Formula	Space group	System	Method	Remark	Result	experimental value
H<sub>5</sub>NCl<sub>2</sub>	Imm2	-	rev-vdW-DF2	-	bulk modulus 16 GPa	-
HfCuGa	Pnma	-	GGA-PBEsol	-	density of states within about 0.4 eV of the Fermi level 0.611 states/eV per atom	-
MgFeIr<sub>2</sub>	Fm-3m	-	GGA-PBEsol	-	net moment 1.01 μB/atom	-
FeCo<sub>2</sub>PtN	P4/mmm	-	TPSS	-	density of states within about 0.2 eV of the Fermi level 0.632 states/eV per atom; spin polarisation near the Fermi level -64.88 %; largest spin moment on one atom 2.574 μB	-
In2Sn7	P-31m	+1% biaxial strain in the (0001) plane, other dimensions held	TM	-	density of states within about 0.2 eV of the Fermi level 0.462 states/eV per atom	-
Al<sub>4</sub>SnC<sub>2</sub>Se	P-6m2	-	LDA	-	volume 13.8 Å³/atom	-
Tl<sub>2</sub>O<sub>6</sub>BrCl	R3m	-	HSE06	-	volume 19.3 Å³/atom	-
MoW<sub>3</sub>Co<sub>8</sub>	P-4m2	-	HSE12	-	net moment 1.54 μB/atom	-
CsInMo2O8	P-3m1	+1.2% uniaxial strain along [11-20]	r²SCAN	-	theoretical smallest direct gap 4.596 eV	-
Cu3AgZn2Si2Te8	C2	-0.5% biaxial strain in the (010) plane	ωB97X	-	onset of strong absorption (10 per μm) 5.501 eV; reflectance at 589 nm 16.47 %; refractive index at 589 nm 2.366; extinction coefficient at 589 nm 0.000; refractive index at 193 nm 3.087; extinction coefficient at 193 nm 0.830	-
MgTi<sub>3</sub>C	Pm-3m	-	PET-MAD-S 1.6 (machine-learned potential)	-	volume 15.3 Å³/atom	-
SiH<sub>8</sub>	I-4m2	at 0.5 GPa	LDA	-	volume 7.7 Å³/atom	-
SrMg<sub>2</sub>V<sub>2</sub>O<sub>8</sub>	R3m	-	r2SCAN+rVV10	doubtful: it includes the strain energy of another functional's geometry	energy of formation -2.77 eV/atom	-
Ba<sub>2</sub>LaTaO<sub>6</sub>	R-3	under uniaxial strain of -0.75% in the [1-100] direction	evGW0@r2SCAN	doubtful: the cells may differ in a second way, such as a distortion that only some of them made, so their differences needn't come from the stated change	theoretical band gap 5.39 eV	-
ZrMo<sub>3</sub>S<sub>8</sub>	Imm2	+2% isotropic strain within the (010) plane	r2SCAN+D3(BJ)	-	energy relative to the unstrained cell 11.25 meV/atom; mean in-plane stress, positive in tension 4.746 GPa	-
ordered Zn0.4Cd0.6Se0.1S0.1Te0.8	P1, #1	-1% isotropic strain within the (001) plane	PBEsol+D3	-	theoretical band gap 0.75 eV	-
MgCu<sub>2</sub>ZnO<sub>4</sub>	Pmm2	-	r2SCAN+rVV10	-	net moment 0.19 μB/atom	-
monoclinic CBr<sub>4</sub>	C2/c	at 4 GPa	r2SCAN+D3(BJ)	-	volume 23.9 Å³/atom	CBr4 (C2/c) at ambient pressure: volume = 31.88 Å³/atom (diffraction)
Bi2Ir2O7	Fd-3m	-1.5% biaxial strain in the (111) plane	r²SCAN	-	volume 12.4 Å³/atom	-
TiZnAl	P6<sub>3</sub>/mmc	-	MACE-MPA-0 (machine-learned potential)	-	volume 15.3 Å³/atom	-
K<sub>4</sub>Au<sub>2</sub>PBi	Amm2	under uniaxial strain of +1% in the [100] direction	HSE06	-	lattice constant a 6.729 Å; lattice constant b 10.35 Å; lattice constant c 7.577 Å; density 4.973 g/cm³; mean distance to the nearest neighbour 2.953 Å; shortest distance from K to its first shell of neighbours 3.423 Å	-
ZnZrO3	R3c	-	HSE06	-	theoretical smallest direct gap 5.541 eV	-
Cu<sub>2</sub>HgAl<sub>2</sub>S<sub>5</sub>	Cc	-	r²SCAN	doubtful: it includes the strain energy of another functional's geometry	energy of formation -0.77 eV/atom	-
Ta5Ag3	C2/m	+0.8% biaxial strain in the (010) plane	EAM (force field)	-	energy relative to the unstrained cell 1.641 meV/atom; mean in-plane stress, positive in tension 1.776 GPa	-